Calculated properties

Formula, Symmetry, Case, measured, Method, Remark, Result
AsCdHO6Te, "P2_1, #4", -, -, vdW-DF-cx, -, net magnetic moment μ 0.0 Bohr magnetons per atom
RbSe2Ta, "P6_3/mmc, #194", elements: metals, -, r2SCAN+rVV10, -, ΔE for the lowest-energy site swap of two unlike atoms 7.78 eV
Ba3O6Sc2, "R-3c, #167", -, -, DFT-r2SCAN, -, formation energy from the elements -3.3 eV/atom
N3TaU, "Pnma, #62", -, -, DFT-r2SCAN, -, formation energy from the elements -1.5 eV/atom
CaGdLuO4, "Imma, #74", -, -, DFT-r2SCAN, -, formation energy from the elements -3.6 eV/atom
InLaN2, "Pnma, #62", -, -, DFT-r2SCAN, -, density ρ 7.55 g/cm^3; decomposition energy ΔE_d (compound minus competing phases) 2 meV per atom; crystal binding energy relative to isolated atoms 4.79 eV/atom
half-Heusler GeIrTa, -, (100) surface plane, -, DFT-r2SCAN, may be polar, surface formation energy 2.8 J/m²
BaPd2Sn, "Pmmn, #59", -, -, DFT-r2SCAN, -, formation energy from the elements -0.8 eV/atom
CNTaTi, "P4/mmm, #123", -, -, DFT-r2SCAN, -, bulk modulus K 317 GPa
Hf4N3Si, "P6_3/mmc, #194", (10-12) surface plane, -, DFT-r2SCAN, -, surface formation energy 2.1 J/m²
Cu3NbO4, "I-42m, #121", -, -, DFT-r2SCAN, -, density ρ 5.84 g/cm^3; decomposition energy ΔE_d (compound minus competing phases) 203 meV per atom; crystal binding energy relative to isolated atoms 5.02 eV/atom
GeLaMg, "P4/nmm, #129", -, -, DFT-r2SCAN, -, largest site-resolved magnetic moment 0.31 μB; saturation magnetic polarisation J_s 0.13 T; absolute value of the spin polarization at E_F 14 %; min(E_non-FM) − E_FM 16 meV per magnetic atom
CdMgTe2, "Cmmm, #65", -, -, DD-r2SCANH with spin-orbit coupling, -, calculated E_g 2.6 eV
Al3SiZr2, "P6_3/mmc, #194", -, -, DFT-r2SCAN, -, density ρ 4.77 g/cm^3; decomposition energy ΔE_d (compound minus competing phases) 138 meV per atom; crystal binding energy relative to isolated atoms 5.01 eV/atom; N(E_F) 0.43 per eV per atom
B4C2KN3, "Amm2, #38", -, -, DFT-r2SCAN, -, net magnetic moment μ 0.0 Bohr magnetons per atom
tetradymite-type Bi2Se2Te, -, -, "Bi2Se2Te (alloy, R-3m): band gap 0.25 eV (ARPES at 10-80 K)", HSE06 with spin-orbit coupling, -, calculated E_g 0.4 eV